Simulation summary

tetragonal O<sub>2</sub>Sn (P4<sub>2</sub>/nmc), keeping the ZrO<sub>2</sub> lattice
functional: DFT-PBE
calculated smallest direct gap: 1.191 eV
measured: unstrained O2Sn (P42/mnm): band gap = 3.6 eV (0 K)

zinc-blende SeZn (F-43m)
functional: HSE06@PBE
calculated smallest direct gap: 2.524 eV
measured: band gap = 2.67 eV (zincblende)

GeS, sheet, +0.5% biaxial strain in its plane
functional: HSE06@PBE
calculated smallest direct gap: 2.646 eV

rhombohedral Na<sub>2</sub>NbO<sub>6</sub>Ta (R-3)
functional: mBJ
calculated smallest direct gap: 3.251 eV

tetragonal GeSi<sub>2</sub>Sn (P-4m2), +1.2% biaxial strain parallel to (001)
functional: DFT-HSE06
calculated smallest direct gap: 0.740 eV

rhombohedral Ge<sub>5</sub>N<sub>8</sub>Sn (R-3m), -2.4% biaxial strain in (11-20), no Poisson relaxation
functional: PBE+D3(BJ)
calculated smallest direct gap: 1.769 eV

GeInSbTe<sub>4</sub>, 2D sheet
functional: DFT-PBE
calculated smallest direct gap: 0.743 eV

monoclinic O<sub>4</sub>SiTi (P2)
functional: DFT-HSE06
calculated smallest direct gap: 5.782 eV

SiC (P63/mmc)
functional: DFT-HSE06
calculated smallest direct gap: 1.594 eV
measured: SiC (3C, F-43m): smallest direct gap = 6.0 eV (298 K)

rhombohedral GeN<sub>8</sub>Si<sub>5</sub> (R-3m)
functional: DFT-PBEsol
calculated smallest direct gap: 2.269 eV

rhombohedral AuF<sub>6</sub>Li (R-3), -0.8% biaxial strain parallel to (0001)
functional: HSE06@PBE
calculated smallest direct gap: 4.400 eV

orthorhombic O<sub>8</sub>V<sub>2</sub>Zn<sub>3</sub> (Cmce)
functional: mBJ
calculated smallest direct gap: 3.429 eV
measured: band gap = 2.96 eV (powder, UV-vis absorption edge with integrating sphere)

GaAl2As3 (P3m1), on the lattice of GaAl2P3
functional: GW (G0W0 from PBE)
calculated smallest direct gap: 2.716 eV

monoclinic Cd<sub>3</sub>Se<sub>2</sub>Te<sub>2</sub>Zn (Cm), uniaxially strained by -3% along [001], zero transverse strain
functional: HSE06@PBE
calculated smallest direct gap: 1.319 eV

HfZrO4 (Cmmm)
functional: HSE06@PBE
calculated smallest direct gap: 5.610 eV

rhombohedral AlIn<sub>3</sub>O<sub>6</sub> (R3)
functional: MS2
calculated smallest direct gap: 1.852 eV

pyrochlore Hf<sub>2</sub>La<sub>2</sub>O<sub>7</sub>
functional: B3LYP+D3(BJ)-ATM
calculated smallest direct gap: 6.270 eV

tetragonal AlNbO<sub>4</sub> (P-4m2)
functional: GW (G0W0 from PBE)
calculated smallest direct gap: 3.549 eV

monoclinic BaMg<sub>4</sub>Sb<sub>4</sub>Sr (P2/m)
functional: DFT-PBEsol
calculated smallest direct gap: 0.834 eV

MoS<sub>2</sub>, 2D sheet, keeping the MoSe<sub>2</sub> lattice
functional: DFT-HSE06
calculated smallest direct gap: 1.791 eV

rhombohedral PbSSnTe (R3m)
functional: GLLB-SC
calculated smallest direct gap: 0.413 eV

trigonal Ag<sub>4</sub>ClI<sub>3</sub> (P3m1)
functional: r2SCAN+D3(BJ)
calculated smallest direct gap: 1.488 eV

CaGeF4 (P4/nmm)
functional: r2SCAN+D3(BJ)
calculated smallest direct gap: 4.638 eV

monoclinic HfSe<sub>8</sub>Sn<sub>2</sub>Zr (C2), -3% biaxial strain parallel to (010)
functional: DFT-PBEsol
calculated smallest direct gap: 0.727 eV